{"compound": "ErBO3", "space_group": "C2/c", "method": "r²SCANh", "remark": "without LO-TO splitting", "highest-frequency Γ mode without LO–TO splitting [1/cm]": 1238}
{"compound": "CuNiV4O12", "space_group": "C2", "method": "r²SCAN+U", "remark": "without LO-TO splitting", "highest-frequency Γ mode without LO–TO splitting [1/cm]": 972}
{"compound": "La3InTe6", "space_group": "P21212, no. 18", "method": "r²SCAN+rVV10", "remark": "without LO-TO splitting", "highest-frequency Γ mode without LO–TO splitting [1/cm]": 200}
{"compound": "Ba5Nb2O10", "space_group": "Cmc21, no. 36", "method": "r²SCANh", "remark": "without LO-TO splitting", "highest-frequency Γ mode without LO–TO splitting [1/cm]": 806}
{"compound": "Rb2Mo3O10", "space_group": "C2/c, no. 15", "method": "r²SCANh", "remark": "without LO-TO splitting", "highest-frequency Γ mode without LO–TO splitting [1/cm]": 1009}
{"compound": "Zn2GaO2N", "space_group": "Cmc21, no. 36", "method": "r²SCANh", "remark": "without LO-TO splitting", "highest-frequency Γ mode without LO–TO splitting [1/cm]": 735}
{"compound": "La2TiO5", "space_group": "Pnma", "method": "HSE06", "remark": "without LO-TO splitting", "highest-frequency Γ mode without LO–TO splitting [1/cm]": 849}
{"compound": "PdB2O4", "space_group": "I-42d, no. 122", "method": "r²SCAN0", "remark": "without LO-TO splitting", "highest-frequency Γ mode without LO–TO splitting [1/cm]": 1224}
{"compound": "ZnGaPS", "space_group": "R3m, no. 160", "method": "r²SCANh", "remark": "without LO-TO splitting", "highest-frequency Γ mode without LO–TO splitting [1/cm]": 385}
{"compound": "NiV2Te2O10", "space_group": "P-1, no. 2", "method": "r2SCAN", "remark": "without LO-TO splitting", "highest-frequency Γ mode without LO–TO splitting [1/cm]": 891}
{"compound": "BaCa2Y6O12", "space_group": "P-6, no. 174", "method": "PBE0", "remark": "without LO-TO splitting", "highest-frequency Γ mode without LO–TO splitting [1/cm]": 625}
{"compound": "Gd5Y3O12", "space_group": "C2, no. 5", "method": "r2SCAN", "remark": "without LO-TO splitting", "highest-frequency Γ mode without LO–TO splitting [1/cm]": 578}
{"compound": "α-LiAlO2", "space_group": "R-3m", "method": "r²SCANh", "remark": "without LO-TO splitting", "highest-frequency Γ mode without LO–TO splitting [1/cm]": 740}
{"compound": "Mg2CdO3", "space_group": "Immm, no. 71", "method": "r²SCAN0", "remark": "without LO-TO splitting", "highest-frequency Γ mode without LO–TO splitting [1/cm]": 548}
{"compound": "AlSb(BO3)2", "space_group": "R-3, no. 148", "method": "r2SCAN", "remark": "without LO-TO splitting", "highest-frequency Γ mode without LO–TO splitting [1/cm]": 1260}
{"compound": "TiGeO4", "space_group": "I41md, no. 109", "method": "r2SCAN", "remark": "without LO-TO splitting", "highest-frequency Γ mode without LO–TO splitting [1/cm]": 831}
{"compound": "Zn3Ta2O8", "space_group": "C2/c", "method": "r2SCAN", "remark": "without LO-TO splitting", "highest-frequency Γ mode without LO–TO splitting [1/cm]": 823}
{"compound": "Ba3MoO6", "space_group": "P21/c, no. 14", "method": "r²SCAN+U", "remark": "without LO-TO splitting", "highest-frequency Γ mode without LO–TO splitting [1/cm]": 756}
{"compound": "Ca2SnO4", "space_group": "Cmce, no. 64", "method": "HSE06", "remark": "without LO-TO splitting", "highest-frequency Γ mode without LO–TO splitting [1/cm]": 759}
{"compound": "Ca2Ge3O8", "space_group": "C2/m, no. 12", "method": "r2SCAN", "remark": "without LO-TO splitting", "highest-frequency Γ mode without LO–TO splitting [1/cm]": 706}
{"compound": "Ga2SeS", "space_group": "Pnma, no. 62", "method": "r²SCAN+rVV10", "remark": "without LO-TO splitting", "highest-frequency Γ mode without LO–TO splitting [1/cm]": 345, "experiment": "GaSe0.5S0.5 (alloy, layered hexagonal, P63/mmc): highest zone-centre phonon 340 cm⁻¹ (Raman spectroscopy)"}
{"compound": "SrLaFeSnO6", "space_group": "P21, no. 4", "method": "r²SCAN+U", "remark": "without LO-TO splitting", "highest-frequency Γ mode without LO–TO splitting [1/cm]": 709}
{"compound": "La3FeO6", "space_group": "Cmc21, no. 36", "method": "r2SCAN", "remark": "without LO-TO splitting", "highest-frequency Γ mode without LO–TO splitting [1/cm]": 634}
{"compound": "α-KHoW2O8", "method": "HSE06", "remark": "without LO-TO splitting", "highest-frequency Γ mode without LO–TO splitting [1/cm]": 966}